Task: estimate the hybrid DFT (HSE06) result for HgMg3S4 (R3m).
Answer: computed direct band gap 2.273 eV and harmonic average of the effective mass of holes over crystal directions 0.496 m0

Task: estimate the HSE06+D3(BJ) result for Ga₂TeSe (P-3m1).
Answer: computed energy band gap 1.32 eV
Experimentally, GaTe0.5Se0.5 (alloy, monoclinic, C2/m) has a band gap of 1.8 eV (nanostructure, photoluminescence).

Q: What does SevenNet-l3i5 (machine-learned potential) give for NbCoSi (R-3m)?
A: The single-crystal elastic constant C44 is 63.02 GPa, the Hill-averaged Poisson ratio is 0.365, the polycrystalline longitudinal sound velocity is 5.696 km/s, the speed of sound (shear waves, polycrystal) is 2.626 km/s and the elastic Debye temperature θD is 354.9 K.

Q: What does MS-B86bl give for YOI (R-3m)?
A: The me* is 1.24 m0.

Task: estimate the MACE-MPA-0 (machine-learned potential) result for ZrCoGe (Pnma) ((001) plane strained biaxially by -0.5%).
Answer: V/N 15.6 Å^3/atom

Q: What does DFT (r2SCAN) give for LiSeAsS (Cm) (+1% biaxial strain parallel to (100), zero out-of-plane strain)?
A: The me* is 0.12 m0.

Q: What does hybrid DFT (HSE06) give for Zn₃SnSi₂O₈ (C2/m)?
A: The ρ is 4.604 g/cm^3, the mean nearest-neighbour distance is 1.770 Å, the unit-cell edge length a is 12.66 Å, the b is 5.692 Å, the c lattice constant is 5.010 Å and the interaxial angle β in the conventional cell is 94.35 degrees.

Task: estimate the HISS result for USbS (I4/mmm).
Answer: magnetic moment 0.83 Bohr magnetons per atom

Q: What does TASK give for Mg₂CdZnS₄ (P3m1) ((0001) plane strained biaxially by +2.4%)?
A: The me* is 0.32 m0.

Q: What does hybrid DFT (HSE06) give for VMo2Se4Te2 (P3m1) (on the lattice of NbMo2Se4Te2)?
A: The magnetic moment is 0.11 Bohr magnetons per atom.

Task: estimate the AM05 result for NpRh2Ge2 (I4/mmm) (+1.5% biaxial strain in the (110) plane, other dimensions held).
Answer: computed energy band gap 0.00 eV

Q: What does SevenNet-l3i5 (machine-learned potential) give for MgZrPd (P-62m)?
A: The formation energy per atom is -0.51 eV/atom.

Q: What does DFT (r2SCAN) give for Al5P4As (R-3m)?
A: The formation energy per atom is -0.36 eV/atom.

Task: estimate the DD-r2SCANH result for Mg₂C (dimagnesium carbide) (Fm-3m) ((001) plane strained biaxially by -1.5%).
Answer: computed direct band gap 2.788 eV

Q: What does DFT (PBEsol) give for FeIr₂Zn (P4/mmm) ((001) plane strained biaxially by +1%)?
A: The magnetic moment is 0.00 Bohr magnetons per atom.

Task: estimate the r2SCAN+D3(BJ) result for TaW₃S₅Te₃ (Pm).
Answer: N(E) within ~0.4 eV of EF 0.360 states/eV per atom

Task: estimate the DFT (r2SCAN) result for PbZrSe3 (Pm-3m).
Answer: median energy of optical excitations 2.325 eV

Q: What does DFT (r2SCAN) give for GaIn₂N₃ (Amm2)?
A: The computed energy band gap is 0.23 eV.

Q: What does rVV10 give for C₂H₈ClNOPb (P-1)?
A: The formation energy per atom is -0.15 eV/atom.

Q: What does PBEsol+D3(BJ) give for PbH3Br (Cmc21) (remark: without LO-TO splitting)?
A: The highest optical phonon frequency at Γ is 1776 cm-1.

Task: estimate the PET-OMAD-S (machine-learned potential) result for YBiS (P4/nmm).
Answer: elastic Debye temperature θD 246.2 K

Q: What does DFT (PBEsol) give for Cu2HgSiSeS2Te (Cm) (+1% uniaxial strain along [001]) (remark: doubtful)?
A: The harmonic average of the effective mass of holes over crystal directions is 0.662 m0.

Task: estimate the hybrid DFT (HSE06) result for Cd₄SnS₅ (I4/mmm).
Answer: N(E) within ~0.2 eV of EF 0.060 states/eV per atom

Task: estimate the LDA+U result for YCuPb (P6₃/mmc).
Answer: N(E) within ~0.2 eV of EF 0.353 states/eV per atom

Task: estimate the HISS result for Zn₄NiAgGa₂ (P4/mmm).
Answer: computed energy band gap 0.00 eV

Q: What does PET-OMat-S (machine-learned potential) give for Ag₄Pt₄Bi (I4/mmm)?
A: The V/N is 17.7 Å^3/atom.

Task: estimate the MACE-MPA-0 (machine-learned potential) result for CoAl2 (I4/mmm).
Answer: V/N 12.6 Å^3/atom

Q: What does HSE06+D3 give for C₃H₁₂AlN (R3m) (P = 3 GPa) (remark: doubtful)?
A: The harmonic average of the effective mass of holes over crystal directions is 2.719 m0.

Task: estimate the DFT (PBEsol) result for In₅AlSb₃As₃ (P3m1) (remark: without LO-TO splitting).
Answer: highest optical phonon frequency at Γ 314 cm-1

Q: What does LAK give for Sr2TiMoO6 (Fm-3m)?
A: The V/N is 12.6 Å^3/atom.

Q: What does rev-vdW-DF2 give for RuBi₄Br₂ (I4/m) ((110) plane strained biaxially by +2%) (remark: doubtful: the cells may differ in a second way, such as a distortion that only some of them made, so their differences needn't come from the stated change)?
A: The me* is 0.49 m0.

Q: What does WC give for CrCoF₆ (R-3) (remark: doubtful: it includes the strain energy of another functional's geometry)?
A: The formation energy per atom is -2.19 eV/atom.